First-principles data

We ran hybrid DFT (HSE06) on FeMn5 [P4/mmm] (on the lattice of FeNi5) and found that its theoretical bandgap energy is 0.0 eV.
When GeSiO<sub>4</sub> [P-42<sub>1</sub>m, No. 113] (biaxially strained by +0.8% in the (100) plane) is calculated with DFT (PBEsol), the min. optical phonon freq. at Γ (imag. as negative) is 190.2 cm⁻¹, the ε<sub>∞</sub> (isotropic average) is 3.932 and the polarization-averaged long-wavelength refractive index is 1.983.
We ran DFT (PBEsol) on Co<sub>2</sub>PtCu<sub>4</sub>Al<sub>3</sub> [P3m1, No. 156] and found that its average volume per atom is 14 Å^3/atom.
We ran DFT (r2SCAN) on GdScO3 [P63/mmc] and found that its formation energy per atom is -3.8 eV/atom.
When Ti<sub>2</sub>AuAg [Pmm2, No. 25] is calculated with SCAN+rVV10, the net spin moment is 0.6 μB/atom.
When Mg<sub>2</sub>Al<sub>2</sub>ZnS<sub>6</sub> [C2/m, No. 12] is calculated with PET-OMat-S (machine-learned potential) (remark: without LO-TO splitting), the highest optical phonon frequency at Γ is 394 cm⁻¹.
When PbZrSe<sub>3</sub> [Pm-3m, No. 221] is calculated with DFT (r2SCAN), the optical transition energy (median) is 2.325 eV.
When Ga2AlAs3 [C222] is calculated with DFT (r2SCAN), the density ρ is 4.745 g/cm³, the mean NN distance is 2.455 Å, the a is 5.674 Å, the b-axis length is 17.02 Å, the unit-cell edge length c is 5.670 Å and the mean bond length between the As site and its 4 nearest neighbours is 2.456 Å.
We ran DFT (PBEsol) on Hf<sub>6</sub>PtAl<sub>2</sub> [P-62m, No. 189] (ε_[1-100] = -0.8%, uniaxial) and found that its DOS near E<sub>F</sub> (about ±0.2 eV) is 0.868 states/eV per atom, its strain energy per atom is 0.651 meV/atom and its tension-positive uniaxial stress is -1.319 GPa.
We ran DFT (r2SCAN) on SrMg<sub>2</sub>Zn<sub>2</sub> [I4/mmm, No. 139] and found that its DOS near E<sub>F</sub> (about ±0.2 eV) is 0.564 states/eV per atom.
We ran DFT (PBEsol) on SnGe<sub>5</sub>S<sub>3</sub>Te<sub>3</sub> [Cm, No. 8] and found that its a is 22.02 Å, its b-axis length is 4.017 Å, its unit-cell edge length c is 6.727 Å, its density ρ is 5.536 g/cm³, its mean NN distance is 2.581 Å and its β (conventional cell) is 104.3 deg.
When PdAl<sub>2</sub> [Fm-3m, No. 225] is calculated with optB88-vdW, the DOS near E<sub>F</sub> (about ±0.2 eV) is 0.387 states/eV per atom and the average band velocity magnitude at E<sub>F</sub> is 10.53 10⁵ m/s.
We ran LAK on TaPt<sub>6</sub>Ge [P4/mmm, No. 123] (remark: doubtful: it includes the strain energy of another functional's geometry) and found that its formation energy per atom is -0.4 eV/atom.
When magnesium tetraboride [Pnma, No. 62] (biaxially strained by +2.4% in the (100) plane) is calculated with SCAN+rVV10, the harmonic average of the effective mass of holes over crystal directions is 0.345 mₑ.
We ran DFT (LDA) on Rb<sub>2</sub>HfCl<sub>4</sub>Br<sub>2</sub> [C2/m, No. 12] (remark: doubtful) and found that its average volume per atom is 27 Å^3/atom.
We ran r²SCAN+rVV10 on 1T-hafnium diselenide and found that its theoretical E<sub>g</sub>^dir is 1.782 eV. Experiment gives it a smallest direct gap of 2.02 eV (1T, reflectivity).
We ran DFT (PBEsol) on Be<sub>4</sub>Mg<sub>2</sub>SeTe<sub>5</sub> [Cm, No. 8] (remark: doubtful) and found that its electron effective mass m* is 0.38 mₑ.
When In<sub>3</sub>AlP<sub>4</sub> [R-3m, No. 166] (ε_[0001] = +3%, uniaxial) is calculated with DFT (r2SCAN), the tension-positive uniaxial stress is 3.175 GPa.
We ran DFT (LDA) on Re2GaC [P-6m2] (remark: doubtful: it includes the strain energy of another functional's geometry) and found that its energy relative to the P63/mmc phase is -160.7 meV/atom.
When Cu<sub>2</sub>RhCo<sub>4</sub>Ni [P4/mmm, No. 123] is calculated with MACE-MPA-0 (machine-learned potential), the average volume per atom is 12 Å^3/atom.
We ran rVV10 on La<sub>3</sub>Se<sub>4</sub> [R-3m, No. 166] and found that its formation energy per atom is -1.9 eV/atom. As measured, La3Se4 (I-43d) has a formation enthalpy of -1340 kJ/mol (298 K).
When Ir<sub>3</sub>Fe<sub>3</sub>Cu<sub>2</sub> [Cmmm, No. 65] (biaxially strained by -1.2% in the (001) plane) is calculated with PBEsol+DMFT, the maximum long-time d-shell magnetic moment in the paramagnetic phase is 2.325 Bohr magnetons and the max. d-shell μ<sub>inst</sub> is 2.613 Bohr magnetons.
When K2NaTa3O9 [P-3m1] is calculated with MACE-MPA-0 (machine-learned potential), the elastic tensor component C<sub>44</sub> is 129.9 GPa, the VRH Poisson's ratio is 0.247, the longitudinal sound speed in the polycrystalline material is 6.937 km/s, the speed of sound (shear waves, polycrystal) is 4.023 km/s and the Debye temperature Θ<sub>D</sub> from the average sound velocity is 566.1 K.
When monoclinic zinc tungstate (ε_[001] = +1%, uniaxial) is calculated with DFT (r2SCAN), the average volume per atom is 11 Å^3/atom. In experiments on unstrained ZnWO4 (P2/c), the volume is 11.03 Å³/atom (diffraction).
When Nb<sub>6</sub>Mo<sub>5</sub>Ni [Immm, No. 71] is calculated with DFT (PBEsol), the Debye temperature Θ<sub>D</sub> from the average sound velocity is 403.4 K.
We ran PET-OMat-S (machine-learned potential) on Sr<sub>2</sub>HfNiO<sub>6</sub> [P4/mmm, No. 123] and found that its elastic tensor component C<sub>44</sub> is 58.11 GPa, its VRH Poisson's ratio is 0.263, its longitudinal sound speed in the polycrystalline material is 6.005 km/s, its speed of sound (shear waves, polycrystal) is 3.408 km/s and its Debye temperature Θ<sub>D</sub> from the average sound velocity is 479.1 K.
When V5RhCd2 [P-4m2] (on the lattice of V5RhGa2) is calculated with DFT (PBEsol), the DOS near E<sub>F</sub> (about ±0.2 eV) is 1.170 states/eV per atom.
We ran MS-PBEl on Y<sub>3</sub>Ni<sub>4</sub>Ge<sub>4</sub> [Immm, No. 71] (remark: doubtful: it includes the strain energy of another functional's geometry) and found that its formation energy per atom is -0.8 eV/atom.
We ran DFT (PBEsol) on CaZnSn<sub>4</sub> [Immm, No. 71] and found that its formation energy per atom is -0.2 eV/atom.
When Pt2Al3 [P-3m1] (-2% uniaxial strain along [11-20]) is calculated with DFT (r2SCAN), the a is 4.213 Å, the unit-cell edge length c is 5.210 Å, the density ρ is 9.906 g/cm³, the mean NN distance is 2.508 Å, the smallest first-neighbour distance of platinum is 2.497 Å and the distance from platinum to the furthest atom in its first coordination sphere is 3.009 Å. In the lab, unstrained Pt2Al3 (Ni2Al3 type, P-3m1) shows a = 4.207, c = 5.173 Å (powder XRD with LaB6 standard). In the lab, unstrained Pt2Al3 (phase not stated) shows a density of 9.862 g/cm³ (phase stable below 1794 K, X-ray).
When Gd<sub>2</sub>B<sub>3</sub>C<sub>2</sub> [Cmmm, No. 65] (ε_[001] = +1.5%, uniaxial) is calculated with CHGNet 0.3.0 (machine-learned potential), the strain energy per atom is 1.262 meV/atom and the tension-positive uniaxial stress is 2.302 GPa.
We ran hybrid DFT (HSE06) on NaLi<sub>2</sub>Rh<sub>3</sub>Te<sub>6</sub> [R-3, No. 148] and found that its theoretical E<sub>g</sub>^dir is 0.878 eV and its harmonic average of the effective mass of holes over crystal directions is 0.462 mₑ.